Nd3Si2S8I (C2/c): theory against experiment

Volume: calculated: r2SCAN meta-GGA 24.11 Å³/atom | lab: 23.49 Å³/atom (diffraction)
Density: calculated: r2SCAN meta-GGA 4.29 g/cm³ | lab: 4.405 g/cm³ (single crystal, calculated from the X-ray cell)